DFT results

| Crystal | Symmetry | Case | Theory | Remark | Result | experiment |
|---|---|---|---|---|---|---|
| CdZnTe2 | P-4m2 | - | r2SCAN+rVV10 | - | calculated widest gap near the Fermi level 1.400 eV; calculated gap between filled and empty levels 1.400 eV | - |
| CdZnSSe | Pm | (010) surface, 18.1 Å film | GGA-PBEsol | - | calculated smallest direct gap 1.411 eV | Cd0.5Zn0.5S0.5Se0.5 (wurtzite, P63mc): band gap 2.45 eV (film, 300 K, optical transmission) |
| AlAuTa2 | P4mm, #99 | - | EAM (force field) | doubtful: it relaxed to a cell whose proportions differ from the given one's by over 8% | elastic constant C11 201.6 GPa; elastic constant C12 7.33 GPa; elastic constant C13 78.69 GPa; elastic constant C33 124.5 GPa; elastic constant C44 25.86 GPa | - |
| WC-type NNb | P-6m2, #187 | Mo_{Nb} defect, with 25% molybdenum | LDA (VWN) | - | density of states within about 0.4 eV of the Fermi level 0.275 states/eV per atom | - |
| BaO3Ti | C2/c, #15 | (110) face, 15.1-Å-thick slab | r2SCAN+D3(BJ)-ATM | - | electron affinity 1.76 eV | BaO3Ti (phase not stated): electron affinity 3.82 eV (conduction band minimum relative to vacuum) |
| GaPt8 | I4/mmm, #139 | - | r2SCAN meta-GGA | - | volume 15.1 Å³/atom | - |
| AgO8P3 | C2/m, #12 | - | r2SCAN+D3(BJ)-ATM | doubtful: it relaxed to a cell whose proportions differ from the given one's by over 8% | volume 11.5 Å³/atom | - |
| ScNi4As2 | P42/mnm | Y substituting for Sc, 1 in 4 | GGA-PBEsol | - | density of states within about 0.4 eV of the Fermi level 0.725 states/eV per atom | - |
| Sr2LaCu9 | C2/m | Li substituting for Cu (site 3 of 3), 1 in 27 | r2SCAN meta-GGA | - | lattice constant a 9.191 Å; lattice constant b 5.317 Å; lattice constant c 9.055 Å; mean distance from the doped site to its 7 nearest neighbours 2.679 Å; change in volume per atom 0.910 % | - |
| ordered ZnSe0.5Te0.5 | P3m1, #156 | Cl_{Te} defect (site 3 of 4), sublattice concentration 1/12 | r2SCAN meta-GGA | - | lattice constant a 4.161 Å; lattice constant c 27.28 Å; mean distance from the doped site to its 4 nearest neighbours 2.600 Å; change in volume per atom -0.229 % | - |
| SrGe2I6 | C2/m | sheet, 2 layers | DFT-LDA | - | electron affinity 4.05 eV | - |
| Fe4Ga3Ir2Ru2Ti4Zn | Fmm2, #42 | - | MACE-MPA-0 (machine-learned potential) | - | transverse speed of sound in a polycrystal 3.077 km/s; elastic Debye temperature 428.8 K | - |
| Y3AlN | Cmcm | neutral Y vacancy (15-fold site), 30-atom cell | DFT-LDA | - | density of states within about 0.4 eV of the Fermi level 0.742 states/eV per atom | - |
| HfTe6TiZr | P3m1, #156 | Y_{Hf} defect, sublattice concentration 1/4 | r2SCAN+D3(BJ) | - | lattice constant a 3.941 Å; lattice constant c 19.91 Å; mean distance from the doped site to its 6 nearest neighbours 2.978 Å; change in volume per atom 1.231 % | - |
| AuGe2In3Sr3 | P-62m, #189 | (10-10) face, 6.5-Å-thick slab | r2SCAN meta-GGA | - | mean distance to the nearest neighbour 2.974 Å; distance between the film's outermost nuclei 5.617 Å; shortest distance between two atoms 2.801 Å | - |
| B31Mg8Ni | Cm, #8 | - | HSE06 hybrid DFT | - | calculated gap between filled and empty levels 0.000 eV | - |
| AlSc3Te6 | R-3, #148 | - | GGA-PBEsol | - | bulk modulus 39 GPa | - |
| Nb2S8TaW | P-6m2, #187 | P_{S} defect (site 3 of 4), sublattice concentration 1/32 | MACE-MPA-0 (machine-learned potential) | doubtful: it includes the strain energy of another functional's geometry | substitution energy 2.16 eV | - |
| NaGaAs | C2/m | - | HSE06 hybrid DFT | - | calculated smallest direct gap 0.951 eV | - |
| hcp Y | - | Ta_{Y} defect, sublattice concentration 1/36 | HSE06 hybrid DFT | - | density of states within about 0.4 eV of the Fermi level 1.360 states/eV per atom | - |
| O5Sc2Ti | Cmcm, #63 | - | rigid-ion Morse (force field) | - | bulk modulus 177 GPa | - |
| Ruddlesden-Popper Ba2O4Zr | I4/mmm, #139 | Ta_{Ba} defect, sublattice concentration 1/10 | r2SCAN meta-GGA | - | substitution energy 6.34 eV | - |
| Ag2CdSiS4 | Pmn21 | Ga substituting for Cd, 1 in 4 | SCAN+rVV10 | doubtful: it includes the strain energy of another functional's geometry | substitution energy 1.25 eV | - |
| BaCu2In | R-3m, #166 | V_{Cu}^× defect, supercell size: 32 atoms | HSE06 hybrid DFT | - | density of states within about 0.4 eV of the Fermi level 0.459 states/eV per atom | - |